DFT results

[TASK] FrAt (francium astatide) (#221): electron effective mass = 0.26 m0
[HSEsol] SrPO3F (strontium monofluorophosphate) (#14), (001) facet, 10.3 Å thin film: calculated electronic band gap = 6.60 eV
[DFT (r2SCAN)] SrCa2Zn2 (C2/m), Na substituting for Sr, 1 in 5: lattice parameter a = 4.405 angstrom, b lattice parameter = 16.57 angstrom, lattice constant c = 4.304 angstrom, mean dopant–neighbour distance over the 2 closest atoms = 3.547 angstrom, relative variation of the volume per atom = -1.292 %
[hybrid DFT (HSE06)] ordered Sr0.75Ca0.25FeO3 (#123): N(E) within ~0.4 eV of EF = 0.086 states/eV per atom, degree of spin polarisation around EF = 99.34 %, maximum local spin moment = 3.605 Bohr magnetons
[DFT (PBEsol)] anticotunnite dimagnesium silicide: mean atomic volume = 19.4 Å³/atom [experiment: Mg2Si (Fm-3m): volume = 21.34 Å³/atom (diffraction)]
[MACE-MPA-0 (machine-learned potential)] ordered Cd0.8Zn0.2Se0.4Te0.6 (#44) (remark: without LO-TO splitting): highest-frequency Γ mode without LO–TO splitting = 177 cm⁻¹
[HISS] InGa2AlO6 (C2/c), (001) surface, 7.8 Å film: calculated electronic band gap = 3.89 eV
[DFT (PBEsol)] MgAuBiTe3 (#11), point defect Na_Mg, sublattice concentration 1/4: ΔE_sub = -0.15 eV
[r2SCAN+rVV10] InGa2Al4P7 (#44), point defect V_Ga^{0} (site 1 of 2), 28-atom supercell, referenced to the pure elements: ΔEf = 3.65 eV
[vdW-DF2] RuCu4Al10 (#139), point defect Sn_Al (site 1 of 3), sublattice concentration 1/20: N(E) within ~0.4 eV of EF = 0.368 states/eV per atom
[r2SCAN+rVV10] MgLaPt4Al2 (R-3m), (11-20) surface, 8.6 Å film: vacuum work function = 4.23 eV
[DFT (r2SCAN)] Na2Li2HfO4(001) slab (#12), 6.1 Å thin film: surface energy γ = 0.52 J/m^2
[DFT (LDA)] SrIn2I4(100) slab (#12), 18.2 Å thin film: calculated Eg^dir = 2.565 eV
[optB88-vdW] Hf6VSb2 (P31m), neutral Hf vacancy (14-fold site), 27-atom cell, from the pure elements (remark: doubtful: it includes the strain energy of another functional's geometry): ΔEf = 0.94 eV
[DFT (r2SCAN)] RbTlS (P3m1), (11-20) surface, 6.4 Å film: VBM depth below vacuum = 3.99 eV
[hybrid DFT (HSE06)] Ga4NPAs2 (#38), point defect V_Ga^{0} (next to 2 N), 32-site supercell: calculated ε(lowest unoccupied) − ε(highest occupied) = 0.000 eV
[DFT (r2SCAN)] CaRh2Ge2 (#139): mean atomic volume = 17.9 Å³/atom
[DFT (r2SCAN)] Hf2ZrNi4Si4 (#12), point defect Ni_Si^{0} (9-fold site), 33-site supercell: mean radial displacement of the defect's first coordination shell (positive outward) = -0.018 angstrom, displacement d_max of the most displaced host atom = 0.127 angstrom
[DFT (r2SCAN)] NiCuIn4 (P4/mmm), (101) surface, 14.3 Å film: average nearest-neighbor distance = 2.660 angstrom, slab thickness between the outermost nuclei = 12.54 angstrom, shortest interatomic contact = 2.621 angstrom
[hybrid DFT (HSE06)] Sc2C3N6 (#155): calculated electronic band gap = 4.20 eV
[DFT (PBEsol)] RuB2 (ruthenium diboride) (#59), (110) facet, 4.9 Å thin film: surface energy γ = 2.47 J/m^2
[HSE06+D3(BJ)] HfPtS4 (#12): calculated electronic band gap = 1.74 eV
[hybrid DFT (HSE06)] RbCaBrI2(010) slab (#11), 6.9 Å thin film: average nearest-neighbor distance = 3.008 angstrom, slab thickness between the outermost nuclei = 7.788 angstrom, shortest interatomic contact = 2.679 angstrom
[r2SCAN+D3(BJ)] NaIBr2(11-20) slab (#194), 4.6 Å thin film: electron affinity χ = 4.45 eV